Calculated properties

compound, symmetry, expt., method, result
Hf₂Pd₂Zn₃, "C2/m, no. 12", -, DFT (r2SCAN), elastic constant (C44) 79.1 GPa; elastic constant (C55) 60.4 GPa; elastic constant (C66) 51.3 GPa; elastic constant (C15) -8.6 GPa; elastic constant (C25) 2.0 GPa; elastic constant (C35) 16.1 GPa
Zr₁₂Zn₃Al, "P4/mmm, no. 123", -, DFT (r2SCAN), wavelength (dip in reflectance) 400 nm; reflectance (dip in reflectance) 50 %
MnFe₂AlC, "C2/m, no. 12", -, DFT (r2SCAN), shear modulus 97.8 GPa; Young's modulus 240 GPa; Poisson ratio 0.23; density 5.92 g/cm³; hydrostatic bulk modulus 146 GPa; universal anisotropy index 0.36
CaMnO₃, "I4/mmm, no. 139", CaMnO3 (Pnma): formation enthalpy = -1238 kJ/mol (powder), r2SCAN+U, formation energy -2.52 eV/atom
Y5IrPd2, Pbam, -, DFT (r2SCAN), interband ε2 (0.5 eV) 73; interband ε2 (0.75 eV) 48; interband ε2 (1 eV) 32; interband ε2 (1.25 eV) 27; interband ε2 (1.5 eV) 23; interband ε2 (2 eV) 14
TiNi6Ga, P4/mmm, -, DFT (r2SCAN), "electrons per atom (filled shells, Ti 3d) 3.0; band centre from the Fermi level (filled shells, Ti 3d) -2.74 eV; electrons per atom (filled shells, Ni 3d) 8.9; band centre from the Fermi level (filled shells, Ni 3d) -2.01 eV; electrons per atom (filled shells, Ga 4s) 1.3; band centre from the Fermi level (filled shells, Ga 4s) -7.51 eV"
Pd5Au6Sn, Immm, -, DFT (r2SCAN), nearest neighbours (Pd–Sn) 2.73 Å; nearest neighbours (Pd–Au) 2.78 Å
kotoite-type Ni₃(BO₃)₂, -, -, r2SCAN+U, shear modulus 82.8 GPa; Young's modulus 213 GPa; Poisson ratio 0.29; density 4.86 g/cm³; hydrostatic bulk modulus 166 GPa; universal anisotropy index 0.24
TiNb₂O₇, "Cm, no. 8", -, r2SCAN shifted to the HSE06 gap, onset of direct absorption at 1 per μm 3.98 eV; calculated onset above band gap 0.45 eV; onset of direct absorption at 10 per μm 4.56 eV; direct absorption at 589 nm 0.00 per μm; efficiency of an ideal solar cell 0.5 μm thick by direct absorption 0.1 %
Ba4Ge3S9Cl2, P63, -, r2SCAN+rVV10, energy above hull 0.0 meV/atom; cohesive energy 4.49 eV/atom; density 3.74 g/cm³
La₄N₂BrCl, "P6̄m2, no. 187", -, DFT (r2SCAN), absorption of a small sphere in water (400 to 700 nm) 33 μm²/μm³; absorption of a small sphere in water (700 to 1350 nm) 6.9 μm²/μm³
Yb7Al5Ge8, C2/m, -, DFT (r2SCAN), plasma frequency 1.37 eV; rms Fermi velocity 1.75 ×10⁵ m/s; resistivity times mean free path 52.2 ×10⁻¹⁶ Ω m²; lowest plasma frequency 0.96 eV; highest plasma frequency 1.89 eV; resistivity times mean free path along best axis 28.9 ×10⁻¹⁶ Ω m²
(NH₄)₂MoCl₆, "C2/m, no. 12", -, r2SCAN+U+rVV10, nearest neighbours (N–H) 1.02 Å; nearest neighbours (H–Cl) 2.32 Å; nearest neighbours (Mo–Cl) 2.38 Å
Y3Ag4AlS8, C2/m, -, r2SCAN+rVV10, elastic constant (C44) 16.5 GPa; elastic constant (C55) 8.7 GPa; elastic constant (C66) 38.3 GPa; elastic constant (C15) 13.4 GPa; elastic constant (C25) 5.7 GPa; elastic constant (C35) 17.9 GPa
Pd₆Pt₃Cu, "P2₁/m, no. 11", -, DFT (r2SCAN), nearest neighbours (Pd–Cu) 2.63 Å; nearest neighbours (Pd–Pd) 2.69 Å; nearest neighbours (Pd–Pt) 2.74 Å
Sb₂P₅O₁₆, "Pc, no. 7", -, DFT (r2SCAN), hole mass (along b) 3.3 m_e; hole mass (at 18° from the normal to the bc plane) 7.1 m_e
Mg₂Sn₃, "Imma, no. 74", -, DFT (r2SCAN), states at the Fermi level per eV per atom of its element (Sn 5s) 0.081; states at the Fermi level per eV per atom of its element (Sn 5p) 0.45
VNCl₄, "P1̄, no. 2", -, r2SCAN+U+rVV10, elastic constant (C44) 3.9 GPa; elastic constant (C55) 15.9 GPa; elastic constant (C66) 7.3 GPa; elastic constant (C14) -3.7 GPa; elastic constant (C15) 1.7 GPa; elastic constant (C16) 0.6 GPa
BaSrGaSi, "Amm2, no. 38", -, DFT (r2SCAN), field gradient Vzz (Ba) 2.93 ×10²¹ V/m²; field gradient's asymmetry (Ba) 0.25; quadrupole coupling size (Ba) 16.7 MHz; highest NQR line (Ba) 8.46 MHz; field gradient Vzz (Sr) -3.10 ×10²¹ V/m²; field gradient's asymmetry (Sr) 0.57
La₃Ir₂, "R3̄, no. 148", -, DFT (r2SCAN), reflectance (450 nm) 53 %; reflectance (550 nm) 55 %; reflectance (633 nm) 52 %; reflectance (650 nm) 51 %
Ti₄RhC₂S, "P6̄m2, no. 187", -, DFT (r2SCAN), plasma frequency 3.12 eV; rms Fermi velocity 4.25 ×10⁵ m/s; resistivity times mean free path 23.7 ×10⁻¹⁶ Ω m²; lowest plasma frequency 1.90 eV; highest plasma frequency 3.57 eV; resistivity times mean free path along best axis 18.3 ×10⁻¹⁶ Ω m²
ZnSbO₂Br, "P2₁/m, no. 11", -, r2SCAN+rVV10, mean Bader basin volume (Zn) 11.1 Å³; mean Bader basin volume (Sb) 19.4 Å³; mean Bader basin volume (O) 13.5 Å³; mean Bader basin volume (Br) 35.7 Å³
C12H8CdN4O2, P21/c, -, r2SCAN+rVV10, mean electron effective mass 6.00 m_e
BaSrCu₂O₄, "Amm2, no. 38", -, r2SCAN shifted to the HSE06 gap, calculated onset above band gap 0.15 eV; onset of direct absorption at 10 per μm 3.29 eV; direct absorption at 589 nm 0.00 per μm; efficiency of an ideal solar cell 0.5 μm thick by direct absorption 2.4 %
Rb2AmBr6, C2/m, -, r2SCAN+rVV10 shifted to the HSE06 gap, refractive index at 589 nm (at 40° from a) 1.53; refractive index at 589 nm (along b) 1.56; refractive index at 589 nm (at 38° from c) 1.76
LiFe(CO₃)(SO₄), "P2₁, no. 4", -, r2SCAN+U shifted to the HSE06 gap, refractive index at long wavelengths 1.60; electronic permittivity 2.55; refractive index at 589 nm 1.63; birefringence at long wavelengths 0.131; birefringence at 589 nm 0.152; Abbe number 21
Na₆Hf₂O₇, "P1̄, no. 2", -, r2SCAN shifted to the HSE06 gap, refractive index at long wavelengths 1.75; electronic permittivity 3.07; refractive index at 589 nm 1.78; birefringence at long wavelengths 0.043; birefringence at 589 nm 0.047; Abbe number 35
Tb₂Mn₃Si₅, "P4/mnc, no. 128", -, DFT (r2SCAN), bulk modulus 106 GPa
2H-SnS₂, -, "C33 = 39 GPa (2H (also labelled 1T), trigonal berndtite, single crystal, 295 K, rho*v_L^2 from time-domain Brillouin scattering velocity)", r2SCAN+rVV10, elastic constant (C11) 135 GPa; elastic constant (C12) 35.9 GPa; elastic constant (C13) 11.4 GPa; elastic constant (C33) 28.3 GPa; elastic constant (C44) 9.1 GPa; elastic constant (C14) -1.0 GPa
YCoRuGa₂, "I4̄m2, no. 119", -, DFT (r2SCAN), mean Bader basin volume (Y) 15.6 Å³; mean Bader basin volume (Co) 15.5 Å³; mean Bader basin volume (Ru) 20.7 Å³; mean Bader basin volume (Ga) 16.6 Å³
Zr₂Co₂₁B₆, "Fm3̄m, no. 225", volume = 10.26 Å³/atom (diffraction), DFT (r2SCAN), volume 10.1 Å³/atom
Tl₂Zn₃RuF₁₂, "R3̄m, no. 166", -, DFT (r2SCAN), mean electron effective mass 29.00 m_e